Computed values

Hf3Cl10 (space group P-1) was studied in DFT-PBEsol, where its electronic permittivity equals 3.85, its lowest optical vibration at Γ equals 21 cm⁻¹, its highest vibration at Γ, with the longitudinal shift equals 366 cm⁻¹, its largest principal Born charge of Hf equals 7.20 e and its largest principal refractive index equals 2.53.

hexagonal NiSrO<sub>3</sub> (space group P6<sub>3</sub>/mmc, No. 194) was studied in DFT-r2SCAN, where its electronic permittivity equals 5.72, its lowest optical vibration at Γ equals -46 cm⁻¹ and its highest vibration at Γ, with the longitudinal shift equals 680 cm⁻¹.

Within DFT-r2SCAN, monoclinic Na<sub>3</sub>NO<sub>4</sub> (space group Cm, No. 8) is found to have an electronic permittivity of 2.37, a lowest optical vibration at Γ of 73 cm⁻¹, a highest vibration at Γ, with the longitudinal shift of 1035 cm⁻¹ and a mean frequency of the polar vibrations of 106 cm⁻¹.

Ti2O3F2 (space group Cmmm) was studied in DFT-r2SCAN, where its electronic permittivity equals 4.64, its lowest optical vibration equals 81 cm⁻¹, its highest vibration at Γ, with the longitudinal shift equals 1024 cm⁻¹, its largest principal refractive index equals 2.35 and its largest principal Born charge of Ti equals 7.32 e.

Within DFT-r2SCAN, alpha-NaNH2 (space group Fddd) is found to have an electronic permittivity of 2.41, a lowest optical vibration of 16 cm⁻¹, a highest vibration at Γ, with the longitudinal shift of 3457 cm⁻¹ and a frequency of Na in step with its own copies of 202 cm⁻¹.

Within DFT-r2SCAN, rhombohedral Rb<sub>3</sub>TeO<sub>3</sub>F<sub>3</sub> (space group R3, No. 146) is found to have an electronic permittivity of 2.39, a lowest optical vibration at Γ of 48 cm⁻¹, a highest vibration at Γ, with the longitudinal shift of 798 cm⁻¹ and a mean frequency of the polar vibrations of 92 cm⁻¹.

Within DFT-r2SCAN, monoclinic HfHgS<sub>3</sub> (space group C2/m, No. 12) is found to have an electronic permittivity of 7.98.

Within DFT-r2SCAN, orthorhombic Na<sub>2</sub>TeO<sub>4</sub> (space group Imma, No. 74) is found to have an electronic permittivity of 2.80, a lowest optical vibration at Γ of 105 cm⁻¹, a highest vibration at Γ, with the longitudinal shift of 839 cm⁻¹, a lowest polar vibration of 124 cm⁻¹ and a static birefringence of 1.68.

Within DFT-HSE06, orthorhombic MgBiO<sub>2</sub>Br (space group Cmcm, No. 63) is found to have an electronic permittivity of 4.28, a lowest optical vibration at Γ of 27 cm⁻¹ and a highest vibration at Γ, with the longitudinal shift of 625 cm⁻¹.

Within DFT-r2SCAN, monoclinic Ca<sub>3</sub>Li<sub>4</sub>Si<sub>2</sub>N<sub>6</sub> (space group C2/m, No. 12) is found to have an electronic permittivity of 4.61, a lowest optical vibration at Γ of 80 cm⁻¹, a highest vibration at Γ, with the longitudinal shift of 971 cm⁻¹ and a mean frequency of the polar vibrations of 140 cm⁻¹.

Within DFT-r2SCAN, tetragonal MoLa<sub>2</sub>O<sub>6</sub> (space group I4<sub>1</sub>/acd, No. 142) is found to have an electronic permittivity of 4.21, a lowest optical vibration at Γ of 51 cm⁻¹ and a highest vibration at Γ, with the longitudinal shift of 916 cm⁻¹.

Within DFT-r2SCAN, alpha-GeS is found to have an electronic permittivity of 10.64. Experimentally, GeS (Pnma) has an electronic permittivity of 14.8 (along c).

Within DFT-r2SCAN, InAlTe2 (space group Pmn21) is found to have an electronic permittivity of 11.95.

Within DFT-r2SCAN, Bi2O2(CN2) (space group Cmce) is found to have an electronic permittivity of 6.86.

Rb3Hg4Ge3F19 (space group C2/m) was studied in DFT-HSE06, where its electronic permittivity equals 2.13, its lowest optical vibration at Γ equals -40 cm⁻¹ and its highest vibration at Γ, with the longitudinal shift equals 707 cm⁻¹.

trigonal BeNaSi<sub>2</sub>P (space group P3m1, No. 156) was studied in DFT-r2SCAN, where its electronic permittivity equals 9.47, its lowest optical vibration at Γ equals 72 cm⁻¹, its highest vibration at Γ, with the longitudinal shift equals 590 cm⁻¹ and its polar coupling factor 1/ε∞ − 1/ε0 equals 0.0351.

otavite (CdCO<sub>3</sub>) was studied in DFT-r2SCAN, where its electronic permittivity equals 3.13, its lowest optical vibration at Γ equals 91 cm⁻¹ and its highest vibration at Γ, with the longitudinal shift equals 1546 cm⁻¹.

Within DFT-r2SCAN, orthorhombic HfBaSe<sub>3</sub> (space group Pnma, No. 62) is found to have an electronic permittivity of 9.11.

trigonal UBi<sub>2</sub>O<sub>6</sub> (space group P-3m1, No. 164) was studied in DFT-r2SCAN, where its electronic permittivity equals 7.04.

rhombohedral VCuO<sub>3</sub> (space group R3c, No. 161) was studied in DFT-r2SCAN, where its electronic permittivity equals 17.46, its lowest optical vibration at Γ equals 121 cm⁻¹, its highest vibration at Γ, with the longitudinal shift equals 780 cm⁻¹ and its mean frequency of the polar vibrations equals 251 cm⁻¹.

Within DFT-r2SCAN, orthorhombic Ge<sub>2</sub>Se<sub>3</sub> (space group Cmc2<sub>1</sub>, No. 36) is found to have an electronic permittivity of 7.86.

tetragonal CuAgTl<sub>2</sub>I<sub>4</sub> (space group I-42m, No. 121) was studied in DFT-r2SCAN, where its electronic permittivity equals 6.16, its lowest optical vibration at Γ equals 17 cm⁻¹, its highest vibration at Γ, with the longitudinal shift equals 141 cm⁻¹ and its frequency of Cu in step with its own copies equals 93 cm⁻¹.

BaRe2O8 (space group P-3m1) was studied in DFT-r2SCAN, where its electronic permittivity equals 2.71, its lowest optical vibration at Γ equals 30 cm⁻¹ and its highest vibration at Γ, with the longitudinal shift equals 1020 cm⁻¹.

Within DFT-r2SCAN, monoclinic BeN<sub>3</sub>Cl (space group C2/m, No. 12) is found to have an electronic permittivity of 2.81.

orthorhombic NaK<sub>3</sub>F<sub>4</sub> (space group Fmm2, No. 42) was studied in DFT-r2SCAN, where its electronic permittivity equals 1.91, its lowest optical vibration equals 90 cm⁻¹, its highest vibration at Γ, with the longitudinal shift equals 361 cm⁻¹ and its frequency of Na with the other atoms held equals 172 cm⁻¹.

K3TaO4 (space group Pmn21) was studied in DFT-r2SCAN, where its electronic permittivity equals 2.37, its lowest optical vibration at Γ equals 48 cm⁻¹, its highest vibration at Γ, with the longitudinal shift equals 838 cm⁻¹ and its mean frequency of the polar vibrations equals 166 cm⁻¹.

Within DFT-r2SCAN, orthorhombic SnCa<sub>2</sub>O<sub>4</sub> (space group Pbam, No. 55) is found to have an electronic permittivity of 3.66, a lowest optical vibration at Γ of 107 cm⁻¹ and a highest vibration at Γ, with the longitudinal shift of 654 cm⁻¹.

Within DFT-r2SCAN, triclinic Be<sub>2</sub>MgF<sub>6</sub> (space group P1, No. 1) is found to have an electronic permittivity of 1.76, a lowest optical vibration at Γ of 81 cm⁻¹ and a highest vibration at Γ, with the longitudinal shift of 1038 cm⁻¹.

K8Li6Be6GeF30 (space group P3) was studied in DFT-r2SCAN, where its electronic permittivity equals 1.83.

Within DFT-r2SCAN, Li2HgBr4 (space group Pmn21) is found to have an electronic permittivity of 3.39.

Within DFT-r2SCAN, PbBiO2Br (space group P4/mmm) is found to have an electronic permittivity of 5.72, a lowest optical vibration at Γ of 26 cm⁻¹, a highest vibration at Γ, with the longitudinal shift of 494 cm⁻¹ and a mean frequency of the polar vibrations of 79 cm⁻¹.

Within DFT-r2SCAN, monoclinic BiLiS<sub>2</sub> (space group C2/m, No. 12) is found to have an electronic permittivity of 11.45.